DFT results

Task: estimate the r²SCAN result for Sn2Si4C5Ge (Pm, No. 6) (-2.4% uniaxial strain along [100]).
Answer: lattice constant a 4.485 Å, unit cell dimension b 3.203 Å, c-axis lattice parameter 10.95 Å, volumetric mass density 5.094 g/cm³, mean nearest-neighbor separation 1.983 Å and shortest Sn–neighbor distance in the first coordination shell 2.118 Å

Task: estimate the r²SCAN result for CdFeMn4O8 (F-43m).
Answer: net spin moment 0.9 Bohr magnetons per atom

Q: What does PW91 give for SrAl2SnO6 (R32, No. 155) (remark: doubtful: it includes the strain energy of another functional's geometry)?
A: The formation energy is -2.5 eV per atom.

Task: estimate the r²SCAN result for CsAsI4 (Cmmm, No. 65) (remark: doubtful).
Answer: hole conductivity effective mass (directional harmonic mean) 1.020 m0

Task: estimate the r²SCAN result for AlBN2 (R3m).
Answer: cell volume per atom 8 Å³/atom

Q: What does LDA give for CaSrNb2O6 (P4/mmm, No. 123)?
A: The theoretical band gap is 0.0 eV.

Task: estimate the PBEsol+SOC result for D022 TiAl3 (I4/mmm).
Answer: formation energy -0.4 eV per atom
Experiment gives it a formation enthalpy of -34 kcal/mol.

Task: estimate the GGA-PBE result for Ba2ZrTiSe6 (Pmm2, No. 25).
Answer: lattice constant a 5.179 Å, unit cell dimension b 10.24 Å, c-axis lattice parameter 5.272 Å, volumetric mass density 5.271 g/cm³, mean nearest-neighbor separation 2.728 Å and shortest Zr–neighbor distance in the first coordination shell 2.558 Å

Task: estimate the GGA-PBE result for SnGeSiS6 (Cc, No. 9).
Answer: theoretical direct band gap 1.873 eV

Q: What does GGA-PBE give for wurtzite AlN (P63mc) (+0.75% shear strain between [0001] and [1-100])?
A: The theoretical direct band gap is 4.181 eV.
Experiment gives unstrained AlN (wurtzite, P63mc) a band gap of 6.2 eV (300 K, direct).

Task: estimate the GGA-PBEsol result for NbMoCo4 (F-43m, No. 216) (-2.4% biaxial strain in the (001) plane).
Answer: cell volume per atom 12 Å³/atom

Task: estimate the PET-MAD-S 1.6 (machine-learned potential) result for Ti2HfCN2 (C2/m, No. 12).
Answer: formation energy -1.7 eV per atom

Q: What does GGA-PBEsol give for InGaAlN3 (P3m1, No. 156)?
A: The theoretical band gap is 0.7 eV.

Task: estimate the GGA-PBEsol result for Pd3Cu3Sn2 (R3m, No. 160).
Answer: volumetric mass density 10.43 g/cm³, mean nearest-neighbor separation 2.610 Å, lattice constant a 4.375 Å, c-axis lattice parameter 21.54 Å and average Pd-site bond length (14 nearest neighbors) 2.870 Å

Q: What does PBE+D3(BJ) give for AgGaSeTe (P3m1, No. 156) (-0.8% uniaxial strain along [0001])?
A: The density of states within about 0.2 eV of the Fermi energy is 0.354 states/eV per atom and the avg. Fermi velocity vF is 6.294 10⁵ m/s.

Task: estimate the non-SCC DFTB (tight binding) result for SiC (carborundum) (P6_3/mmc, No. 194) (+1% uniaxial strain along [11-20]).
Answer: lowest zone-center optical phonon frequency (negative if imaginary) 444.9 cm^-1

Q: What does GGA-PBE give for Ba3HfZr2O9 (P4/mmm)?
A: The formation energy is -3.3 eV per atom.

Task: estimate the PBE+U result for K2NaMnF6 (I4/mmm, No. 139).
Answer: net spin moment 0.4 Bohr magnetons per atom

Q: What does LDA give for InTe (indium(II) telluride) (I4/mcm, No. 140)?
A: The bulk elastic modulus is 30 GPa.
Experimentally, it has a bulk modulus of 28.7 GPa (high-pressure diffraction).

Task: estimate the MACE-MPA-0 (machine-learned potential) result for Ba4InNbO8 (C2/m, No. 12).
Answer: bulk elastic modulus 96 GPa

Task: estimate the GGA-PBE result for RbNiCl3 (rubidium nickel trichloride) (P6_3/mmc, No. 194) (-2.25% biaxial strain in the (0001) plane) (remark: doubtful).
Answer: electron band mass 4.01 m0

Q: What does PBE+D3(BJ) give for NiBrI (R3m, No. 160) (+1.5% biaxial strain in the (0001) plane)?
A: The cell volume per atom is 26 Å³/atom.

Q: What does CHGNet 0.3.0 (machine-learned potential) give for PtNi2Al3 (Fmm2, No. 42) (+1.2% uniaxial strain along [100])?
A: The E_strain is 0.735 meV/atom and the uniaxial stress (tension positive) is 1.410 GPa.

Q: What does PET-OMAD-S (machine-learned potential) give for IrPtGeSi (Pm, No. 6)?
A: The bulk elastic modulus is 188 GPa.

Task: estimate the r²SCAN+D3(BJ) result for ordered Sn0.5Ge0.5Se2 (P-3m1, No. 164).
Answer: cell volume per atom 25 Å³/atom

Task: estimate the PET-OMAD-S (machine-learned potential) result for TiTaSi2 (P-6m2, No. 187) (remark: without LO-TO splitting).
Answer: maximum zone-center phonon frequency (no LO-TO splitting) 430 cm^-1

Task: estimate the GGA-PBEsol result for a sheet of HfSSe.
Answer: mean nearest-neighbor separation 2.590 Å, thickness excluding van der Waals radii 3.368 Å, lattice constant a 3.554 Å, unit cell dimension b 6.148 Å and average Hf-site bond length (6 nearest neighbors) 2.613 Å

Q: What does r²SCAN give for LiAlHf2O6 (P4/mmm, No. 123)?
A: The cell volume per atom is 13 Å³/atom.

Q: What does GGA-PBEsol give for La2S2Te (I4/mmm) (at 2 GPa) (remark: without LO-TO splitting)?
A: The maximum zone-center phonon frequency (no LO-TO splitting) is 319 cm^-1.

Q: What does HSE06 give for a 2D form of InCr3O4Cl4 (+1.5% biaxial strain in its plane)?
A: The theoretical band gap is 3.6 eV.

Q: What does PW91 give for AuCuSn2 (P-3m1, No. 164)?
A: The density of states within about 0.4 eV of the Fermi energy is 0.347 states/eV per atom.

Task: estimate the LDA result for Ti3S4Te2 (P-3m1, No. 164).
Answer: density of states within about 0.2 eV of the Fermi energy 0.435 states/eV per atom